DFT results

HSE06 hybrid DFT gives TlPd3O4 (space group Fm-3m) a computed lowest direct bandgap of 2.72 eV.
HSE06 hybrid DFT gives NaYCu2O4 (space group P4/mmm) a computed lowest direct bandgap of 3.19 eV and a ρ_calc of 5.37 g/cc.
r2SCAN+rVV10 predicts that BaSbO2Cl (space group Cmcm) has a computed lowest direct bandgap of 3.35 eV.
r2SCAN+rVV10 predicts that CsLi2BAs2 (space group I4/mmm) has a computed lowest direct bandgap of 1.94 eV.
HSE06 hybrid DFT predicts that MgB2O4 (space group P21/c) has a computed lowest direct bandgap of 8.15 eV.
HSE06+D3 predicts that Ba3O2(CN2) (space group P-3m1) has a computed lowest direct bandgap of 3.72 eV, a ρ_calc of 5.07 g/cc and an energy relative to competing phases of 37 meV atom⁻¹.
HSE06 hybrid DFT predicts that Na3LuTiO5 (space group P1) has a computed lowest direct bandgap of 5.04 eV, a ρ_calc of 5.17 g/cc and an energy relative to competing phases of 34 meV atom⁻¹.
HSE06 hybrid DFT gives Ga3AsO6 (space group P-3) a computed lowest direct bandgap of 4.59 eV.
HSE06 hybrid DFT predicts that C1b MgAgAs has a computed lowest direct bandgap of 0.14 eV, a ρ_calc of 5.50 g/cc and an energy relative to competing phases of 12 meV atom⁻¹.
HSE06 hybrid DFT predicts that PbSbO2Br (space group Cmcm) has a computed lowest direct bandgap of 2.78 eV. Experiment gives PbSbO2Br (alloy, I4/mmm) a band gap of 2.67 eV (UV/Vis diffuse reflectance).
HSE06 hybrid DFT predicts that Sb2O2(SO4) (space group C2/c) has a computed lowest direct bandgap of 5.13 eV.
r2SCAN meta-GGA predicts that ScInS2 (space group P63/mmc) has a computed lowest direct bandgap of 1.61 eV.
r2SCAN meta-GGA gives Ba2WO5 (space group C2/m) (spin-paired calculation) a computed lowest direct bandgap of 3.04 eV. Experimentally, Ba2WO5 (Pnma) has a band gap of 3.9 eV (powder, UV-vis diffuse reflectance).
HSE06 hybrid DFT predicts that Na5H5B6O14 (space group P-1) has a computed lowest direct bandgap of 6.09 eV, a ρ_calc of 2.24 g/cc and an energy relative to competing phases of 62 meV atom⁻¹.
HSE06 hybrid DFT gives (CO2)(Cl2O) (space group Amm2) a computed lowest direct bandgap of 2.75 eV.
r2SCAN meta-GGA gives Ca4GeO6 (space group R-3c) a computed lowest direct bandgap of 4.44 eV.
r2SCAN meta-GGA gives Zn5N2Te2 (space group C2) a computed lowest direct bandgap of 1.56 eV.
rev-vdW-DF2 predicts that PbBi4Te7 (space group P-3m1) has a computed lowest direct bandgap of 0.35 eV. When it is measured, the band gap is 0.2 eV.
HSE06 hybrid DFT gives BeAl3ZrO3(BO3)3 (space group R32) a computed lowest direct bandgap of 4.07 eV.
HSE06 hybrid DFT predicts that Na3NbS4 (space group I-43m) has a computed lowest direct bandgap of 2.70 eV.
r2SCAN meta-GGA predicts that LiBCl4 (space group I-4) has a computed lowest direct bandgap of 6.85 eV.
HSE06 hybrid DFT gives NH4CuCl2 (space group I-4) a computed lowest direct bandgap of 3.66 eV.
HSE06 hybrid DFT gives MoTeO6 (space group R-3) a computed lowest direct bandgap of 3.47 eV.
HSE06 hybrid DFT gives WO3 (space group R3c) a computed lowest direct bandgap of 3.55 eV. Measurements on WO3 (P21/c) find a smallest direct gap of 3.5 eV (direct optical gap, photoelectrochemical).
r2SCAN meta-GGA gives La2BeO4 (space group P21/c) a computed lowest direct bandgap of 4.49 eV.
HSE06 hybrid DFT gives Ba2ZnBr3Cl3 (space group P3) a computed lowest direct bandgap of 4.71 eV.
HSE06 hybrid DFT predicts that LiCu3S2 (space group P-4m2) has a computed lowest direct bandgap of 1.17 eV, a ρ_calc of 5.01 g/cc and an energy relative to competing phases of 31 meV atom⁻¹.
HSE06 hybrid DFT predicts that KOCN (space group Ima2) has a computed lowest direct bandgap of 6.47 eV.
r2SCAN meta-GGA gives Li2TeCl6 (space group P-31m) a computed lowest direct bandgap of 2.83 eV.
HSE06 hybrid DFT predicts that Pb2PoTe (space group P4/mmm) has a computed lowest direct bandgap of 0.65 eV.
HSE06 hybrid DFT gives K3Nb3O6(BO3)2 (space group P31m) a computed lowest direct bandgap of 3.97 eV.
HSE06 hybrid DFT predicts that Cs2W2O7 (space group R-3m) has a computed lowest direct bandgap of 6.02 eV.